Computed values

Calculations on Cu6AsPS4Se4 in Amm2, orthorhombic with MACE-MPA-0 (machine-learned potential) yield a bulk modulus of 57 GPa.

With HISS+SOC, we obtain for the Pb4SnS4Se (010) surface in Imm2, orthorhombic (11.8 Å film) an electron affinity of 3.39 eV.

With HSE06 hybrid DFT, we obtain for the (001) surface of YCo4Sn6 in I-42m (4.6 Å film) a density of states within about 0.2 eV of the Fermi level of 0.373 states/eV per atom.

With PET-OMat-S (machine-learned potential), we obtain for Ta3WMo8 in Immm a shear modulus (Hill average) of 104.1 GPa, a Young's modulus (Hill average) of 273.3 GPa, a Poisson's ratio (Hill average) of 0.313, a longitudinal speed of sound in a polycrystal of 5.499 km/s, a transverse speed of sound in a polycrystal of 2.868 km/s and an elastic Debye temperature of 376.5 K.

Calculations on TeSeO4 in Ima2, orthorhombic with MS2 yield a hole mass (harmonic mean over directions) of 1.736 m_e.

Calculations on a two-dimensional (2D) nanosheet of TiCl3 (titanium(III) chloride) in C2/c, monoclinic (2 layers) with HSE06+D3(BJ) yield a net moment of 0.25 μB/atom.

With GGA-PBEsol, we obtain for a neutral vacancy on the O sublattice (VO) (next to 4 Ca) in Ca2Sb2O7 (calcium pyroantimonate) in Fd-3m, cubic (44-atom cell) a theoretical widest gap near the Fermi level of 0.823 eV and a theoretical gap between filled and empty levels of 0.000 eV. Experimentally, Ca2Sb2O7 (Imma) has an optical gap of 4.5 eV (from a Tauc plot, at an unstated temperature, by diffuse reflectance, on a powder).

With GGA-PBEsol, we obtain for a Co dopant on a Ni site (CoNi) in Pu2Ni2Sn in P4/mbm, tetragonal (25% Co) (remark: not the ground state; doubtful) a lattice constant a of 7.040 Å, a lattice constant c of 3.755 Å, a mean distance from the doped site to its 9 nearest neighbours of 2.753 Å and a change in volume per atom of -0.949 %.

With GGA-PBEsol, we obtain for V2CrRh5 in Amm2, orthorhombic (remark: not the ground state) a Poisson's ratio (Hill average) of 0.280, a longitudinal speed of sound in a polycrystal of 6.395 km/s, a transverse speed of sound in a polycrystal of 3.534 km/s and an elastic Debye temperature of 497.5 K.

Calculations on the L12 Fe3Ni (111) surface (4.0 Å film) with EAM (force field) yield a surface energy of 1.61 J/m2.

Calculations on hexagonal vanadium disilicide with PET-MAD-S 1.6 (machine-learned potential) yield an energy of formation of -0.46 eV/atom. As measured, it has a formation enthalpy of -122.2 kJ/mol (hexagonal, 298 K).

With r2SCAN meta-GGA, we obtain for the Co5Te6 (10-11) surface in R-3, rhombohedral (10.8 Å film) a mean distance to the nearest neighbour of 2.468 Å, a distance between the film's outermost nuclei of 9.698 Å and a shortest distance between two atoms of 2.380 Å.

Calculations on CrP (chromium monophosphide) in C2/c, monoclinic with MACE-MPA-0 (machine-learned potential) yield a volume of 11.6 Å³/atom. Measurements on CrP (Pnma) find a volume of 12.47 Å³/atom (diffraction).

Calculations on a neutral vacancy on the Ta sublattice (VTa) in TiTa2Mo5 in I4/mmm, tetragonal (32-atom cell, from the pure elements) with BEEF-vdW (remark: doubtful: it includes the strain energy of another functional's geometry) yield a defect formation energy of 4.14 eV.

With DFT-LDA, we obtain for AgCrTiS4 in I212121 (remark: doubtful: the moment doesn't fit the electron count, so bands are partly filled on this k-mesh) a theoretical gap between filled and empty levels of 0.000 eV.

Calculations on a sheet of CaSb2O4 in C2/m (1 layer) with HISS (remark: doubtful) yield a mean electron mass of 1.37 m_e.

Calculations on HfVSi2O7 in C2 with PBEsol+U yield a largest spin moment on one atom of 2.698 μB.

Calculations on the (100) surface of V7Pt in I4/mmm (10.5 Å film) with GGA-PBEsol yield a density of states within about 0.2 eV of the Fermi level of 1.021 states/eV per atom.

With MACE-MPA-0 (machine-learned potential), we obtain for CrRu2 in C2/m a shear modulus (Hill average) of 131.8 GPa, a Young's modulus (Hill average) of 338.3 GPa, a Poisson's ratio (Hill average) of 0.283, a longitudinal speed of sound in a polycrystal of 6.422 km/s, a transverse speed of sound in a polycrystal of 3.531 km/s and an elastic Debye temperature of 494.5 K.

Calculations on Sc3RhNi2SiGe2 in Amm2 with AM05 yield a theoretical band gap of 0.00 eV.

With r2SCAN meta-GGA, we obtain for a Fe dopant on a Zn site (FeZn) in zinc silicate phase II (1 in 12) a net spin moment of the cell of 4 μB and a largest spin moment on one atom of 3.427 μB.

Calculations on a two-dimensional (2D) nanosheet of MoReS4 in Cm, monoclinic (2 layers) with vdW-DF-C09 yield an electron affinity of 4.59 eV.

Calculations on a neutral vacancy on the Rh sublattice (VRh) (site 2 of 2) in Rh2Sb in Pnma, orthorhombic (24-atom cell, Rh-rich) with GGA-PBEsol yield a defect formation energy of 0.55 eV.

With r2SCAN meta-GGA, we obtain for Ca2MgTe2S in Immm, orthorhombic a hole mass (harmonic mean over directions) of 0.646 m_e and a median energy of the optical transitions of 5.540 eV.